When chromium orthoniobate (space group Pbcn) is calculated with r2SCANh, the site magnetic moment (max.) is 2.38 μB, the saturation magnetisation μ_0M_s is 0.00 T and the E(lowest non-FM order) − E(FM) is -34 meV per magnetic atom.
When CrMgN2 (space group C2/c) is calculated with r2SCAN meta-GGA, the site magnetic moment (max.) is 1.85 μB, the saturation magnetisation μ_0M_s is 0.63 T and the Fermi-level spin polarization magnitude is 100 %.
When Mg9Mo3O16 (space group P2) is calculated with r2SCAN+U (remark: the magnetic order is undecided), the site magnetic moment (max.) is 1.08 μB, the saturation magnetisation μ_0M_s is 0.00 T and the E(lowest non-FM order) − E(FM) is -6 meV per magnetic atom.
When Cr5Al8 (space group I4/m) is calculated with r2SCAN meta-GGA, the site magnetic moment (max.) is 3.04 μB, the saturation magnetisation μ_0M_s is 0.00 T and the Fermi-level spin polarization magnitude is 0.00 %.
We ran r2SCAN+rVV10 on Al8Ga23HfSb32 (space group Imm2) (remark: the magnetic order is undecided) and found that its site magnetic moment (max.) is 0.34 μB, its saturation magnetisation μ_0M_s is 0.00 T, its Fermi-level spin polarization magnitude is 0.00 % and its E(lowest non-FM order) − E(FM) is -3 meV per magnetic atom.
We ran r2SCAN meta-GGA on Ir3KO6 (space group P6_3/m) (remark: the magnetic order is undecided) and found that its site magnetic moment (max.) is 0.12 μB, its saturation magnetisation μ_0M_s is 0.05 T, its Fermi-level spin polarization magnitude is 33 % and its E(lowest non-FM order) − E(FM) is 0.0 meV per magnetic atom.
When Hf4Ni7MgO16 (space group R-3m) is calculated with HSE06 hybrid DFT (remark: the magnetic order is undecided), the site magnetic moment (max.) is 1.72 μB, the saturation magnetisation μ_0M_s is 0.52 T and the E(lowest non-FM order) − E(FM) is 0.0 meV per magnetic atom.
We ran r2SCAN meta-GGA on AlCrAu2 (space group I4/mmm) and found that its site magnetic moment (max.) is 3.64 μB, its saturation magnetisation μ_0M_s is 0.00 T, its Fermi-level spin polarization magnitude is 0.00 % and its E(lowest non-FM order) − E(FM) is -58.8 meV per magnetic atom.
When W4Pd2O11Te2 (space group I4/mmm) is calculated with r2SCAN meta-GGA (remark: the magnetic order is undecided), the site magnetic moment (max.) is 0.26 μB, the saturation magnetisation μ_0M_s is 0.03 T, the Fermi-level spin polarization magnitude is 36 % and the E(lowest non-FM order) − E(FM) is 0.0 meV per magnetic atom.
We ran r2SCAN meta-GGA on Fe4MnTe4 (space group C2) and found that its site magnetic moment (max.) is 3.26 μB, its saturation magnetisation μ_0M_s is 0.00 T, its Fermi-level spin polarization magnitude is 0.00 % and its E(lowest non-FM order) − E(FM) is -37.5 meV per magnetic atom.
When ScTiAl4 (space group F-43m) is calculated with r2SCAN meta-GGA, the site magnetic moment (max.) is 0.85 μB, the saturation magnetisation μ_0M_s is 0.10 T, the Fermi-level spin polarization magnitude is 33 % and the E(lowest non-FM order) − E(FM) is 15 meV per magnetic atom.
When Co4LaB (space group P6/mmm) is calculated with r2SCAN meta-GGA, the site magnetic moment (max.) is 1.93 μB, the saturation magnetisation μ_0M_s is 0.64 T and the Fermi-level spin polarization magnitude is 42 %. In the lab, Co4LaB (P6/mmm) shows a saturation moment per atom of 0.533 μB (CeCo4B type).
When MoHfO4 (space group I4_1md) is calculated with r2SCAN meta-GGA, the site magnetic moment (max.) is 1.13 μB, the saturation magnetisation μ_0M_s is 0.32 T, the Fermi-level spin polarization magnitude is 100 % and the E(lowest non-FM order) − E(FM) is 20 meV per magnetic atom.
When Heusler AlNbCo2 (space group Fm-3m) is calculated with r2SCAN meta-GGA, the site magnetic moment (max.) is 1.20 μB, the saturation magnetisation μ_0M_s is 0.45 T, the Fermi-level spin polarization magnitude is 100 % and the E(lowest non-FM order) − E(FM) is 125 meV per magnetic atom. When AlNbCo2 (Fm-3m) is measured, the ordered moment is 0.67 μB (for Co) and the saturation moment per atom is 0.338 μB (at 4.2 or 5 K).
When Cs5BC5 (space group C222_1) is calculated with r2SCAN+rVV10 (remark: the magnetic order is undecided), the site magnetic moment (max.) is 0.05 μB, the saturation magnetisation μ_0M_s is 0.01 T and the Fermi-level spin polarization magnitude is 16 %.
We ran r2SCAN meta-GGA on Ir2CuO6 (space group P321) and found that its site magnetic moment (max.) is 0.81 μB, its saturation magnetisation μ_0M_s is 0.30 T, its Fermi-level spin polarization magnitude is 31 % and its E(lowest non-FM order) − E(FM) is -22 meV per magnetic atom.
When PtNi2Co3 (space group C2/m) is calculated with r2SCAN meta-GGA, the site magnetic moment (max.) is 2.01 μB, the Fermi-level spin polarization magnitude is 58 % and the E(lowest non-FM order) − E(FM) is 15.1 meV per magnetic atom.
We ran r2SCAN meta-GGA on Co3Th2 (space group Cmce) and found that its site magnetic moment (max.) is 1.47 μB, its saturation magnetisation μ_0M_s is 0.00 T, its Fermi-level spin polarization magnitude is 0.00 % and its E(lowest non-FM order) − E(FM) is -28 meV per magnetic atom.
When La3Lu3MoSb2 (space group P-62m) is calculated with r2SCAN meta-GGA (remark: the magnetic order is undecided), the site magnetic moment (max.) is 0.24 μB, the saturation magnetisation μ_0M_s is 0.00 T, the Fermi-level spin polarization magnitude is 0.00 % and the E(lowest non-FM order) − E(FM) is -2 meV per magnetic atom.
When Fe2SrO4 (space group I422) is calculated with r2SCAN+U, the site magnetic moment (max.) is 3.67 μB, the saturation magnetisation μ_0M_s is 0.00 T and the E(lowest non-FM order) − E(FM) is -171 meV per magnetic atom.
We ran r2SCAN meta-GGA on Gd2Ti2O5Se2 (space group I4/mmm) and found that its site magnetic moment (max.) is 6.91 μB, its saturation magnetisation μ_0M_s is 0.00 T and its E(lowest non-FM order) − E(FM) is -3 meV per magnetic atom.
When V3K2O8 fresnoite is calculated with r2SCAN+U (remark: the magnetic order is undecided), the site magnetic moment (max.) is 0.63 μB, the saturation magnetisation μ_0M_s is 0.06 T and the E(lowest non-FM order) − E(FM) is 0.0 meV per magnetic atom. When it is measured, the ordered moment is 0.72 μB (single crystal, for V, 1.6 K, single-crystal neutron diffraction).
We ran r2SCAN meta-GGA on Al4Co2FeMn (space group R-3m) and found that its site magnetic moment (max.) is 3.23 μB, its saturation magnetisation μ_0M_s is 0.03 T, its Fermi-level spin polarization magnitude is 8 % and its E(lowest non-FM order) − E(FM) is -15 meV per magnetic atom.
When Ni3Bi7LiSeO24 (space group P2) is calculated with r2SCAN+U (remark: the magnetic order is undecided), the site magnetic moment (max.) is 1.68 μB, the saturation magnetisation μ_0M_s is 0.00 T and the E(lowest non-FM order) − E(FM) is -13 meV per magnetic atom.